Calculated properties

* LaNiBN in P4/nmm, #129, under biaxial strain of +1.5% in the (100) plane: GGA-PBE average DOS within approximately ±0.2 eV of the Fermi level 0.456 states/eV per atom, elastic strain energy 3.511 meV per atom, average in-plane stress (σ$_{xx}$ + σ$_{yy}$)/2 (tensile > 0) 2.986 GPa
* hexagonal MnSb: RPBE average DOS within approximately ±0.2 eV of the Fermi level 0.581 states/eV per atom, spin polarisation near the Fermi level -3.25 %, largest on-site spin moment 3.167 μB; vs experiment: ordered moment = 3.3 μB (powder, for Mn, 293 K, form factor extrapolated to H = 0, neutron diffraction)
* ordered NbMo$_{0.5}$W$_{0.5}$S$_{4}$, isolated sheet: revPBE average DOS within approximately ±0.2 eV of the Fermi level 0.465 states/eV per atom
* nickeline (NiAs) in P63/mmc, -2.4% biaxial strain in the (0001) plane: GGA-PBE average DOS within approximately ±0.2 eV of the Fermi level 0.530 states/eV per atom, elastic strain energy 11.74 meV per atom, average in-plane stress (σ$_{xx}$ + σ$_{yy}$)/2 (tensile > 0) -5.544 GPa
* FePd in R-3m: GGA-PBEsol average DOS within approximately ±0.2 eV of the Fermi level 0.848 states/eV per atom, mean Fermi velocity ⟨v$_{F}$⟩ 3.932 10⁵ m/s, spin polarisation near the Fermi level -66.78 %, largest on-site spin moment 2.922 μB; vs experiment: FePd (CuAu (L1_0) type, ordered, P4/mmm): ordered moment = 2.9 μB (for Fe, extrapolated to 0 K, neutron diffraction and magnetization)
* Ni2MnIn in Fm-3m: PW91 average DOS within approximately ±0.2 eV of the Fermi level 0.684 states/eV per atom, mean Fermi velocity ⟨v$_{F}$⟩ 4.731 10⁵ m/s, spin polarisation near the Fermi level -35.67 %, largest on-site spin moment 3.588 μB; vs experiment: ordered moment = 3.7 μB (for Mn, 15 K, XMCD)
* Ag-Cu-Al compound Ag$_{2}$CuAl in P4/mmm, #123, external pressure of 16 GPa: GGA-PBEsol average DOS within approximately ±0.2 eV of the Fermi level 0.272 states/eV per atom
* Ti-Nb-Cu compound TiNbCu$_{2}$ in Pmm2, #25: GGA-PBE average DOS within approximately ±0.2 eV of the Fermi level 0.736 states/eV per atom, mean Fermi velocity ⟨v$_{F}$⟩ 3.745 10⁵ m/s
* Ni-Ga-Bi compound Ni$_{2}$GaBi in Pmn2$_{1}$, #31, under biaxial strain of -1.6% in the (001) plane: GGA-PBE average DOS within approximately ±0.2 eV of the Fermi level 0.576 states/eV per atom, elastic strain energy 2.297 meV per atom, average in-plane stress (σ$_{xx}$ + σ$_{yy}$)/2 (tensile > 0) -1.259 GPa
* TiNbN2 in Pmm2: vdW-DF-cx average DOS within approximately ±0.2 eV of the Fermi level 0.612 states/eV per atom, mean Fermi velocity ⟨v$_{F}$⟩ 2.835 10⁵ m/s
* Ag-In-Sn compound Ag$_{2}$InSn in P4/mmm, #123, under biaxial strain of +1% in the (001) plane: GGA-PBEsol average DOS within approximately ±0.2 eV of the Fermi level 0.339 states/eV per atom, mean Fermi velocity ⟨v$_{F}$⟩ 11.22 10⁵ m/s, average in-plane stress (σ$_{xx}$ + σ$_{yy}$)/2 (tensile > 0) 1.170 GPa
* TaNb$_{2}$P$_{3}$ (tantalum niobium phosphide) in Cm, #8: DFT-LDA average DOS within approximately ±0.2 eV of the Fermi level 0.220 states/eV per atom
* AlSb (aluminum antimonide) in P4/mmm, #123: rVV10 (remark: doubtful) average DOS within approximately ±0.2 eV of the Fermi level 0.491 states/eV per atom, mean Fermi velocity ⟨v$_{F}$⟩ 9.266 10⁵ m/s
* ThNi2 in P6/mmm: r2SCAN+rVV10 average DOS within approximately ±0.2 eV of the Fermi level 1.085 states/eV per atom, mean Fermi velocity ⟨v$_{F}$⟩ 3.027 10⁵ m/s
* WHfS$_{3}$Se in P3m1, #156, in the WTiS$_{3}$Se lattice: optB88-vdW average DOS within approximately ±0.2 eV of the Fermi level 0.231 states/eV per atom
* Ag-Mg-Au-Sn compound AgMgAuSn in F$\bar{4}$3m, #216, external pressure of 3 GPa: rev-vdW-DF2 average DOS within approximately ±0.2 eV of the Fermi level 0.309 states/eV per atom, mean Fermi velocity ⟨v$_{F}$⟩ 8.926 10⁵ m/s
* Al$_{4}$C$_{2}$Ge in R3m, #160: r2SCAN+rVV10 average DOS within approximately ±0.2 eV of the Fermi level 0.229 states/eV per atom
* AgGaSe$_{2}$ (silver gallium selenide) in P3m1, #156: GGA-PBEsol average DOS within approximately ±0.2 eV of the Fermi level 0.224 states/eV per atom
* Ta$_{4}$WN$_{5}$ (tantalum tungsten nitride) in P$\bar{6}$m2, #187: rev-vdW-DF2 average DOS within approximately ±0.2 eV of the Fermi level 0.243 states/eV per atom
* ordered NiGe$_{0.5}$Si$_{0.5}$ in P2$_{1}$/m, #11: r²SCAN average DOS within approximately ±0.2 eV of the Fermi level 0.296 states/eV per atom
* In-Cu-Sn compound In$_{2}$CuSn in P$\bar{3}$m1, #164: GGA-PBE average DOS within approximately ±0.2 eV of the Fermi level 0.433 states/eV per atom
* GaAlNAs in Pmm2, on the lattice of GaAlNP: GGA-PBE average DOS within approximately ±0.2 eV of the Fermi level 0.143 states/eV per atom
* Pb$_{5}$C$_{4}$Ge in P3m1, #156: r2SCAN+rVV10 average DOS within approximately ±0.2 eV of the Fermi level 0.212 states/eV per atom
* HfWS$_{2}$Se$_{2}$, isolated sheet: MS2 average DOS within approximately ±0.2 eV of the Fermi level 0.566 states/eV per atom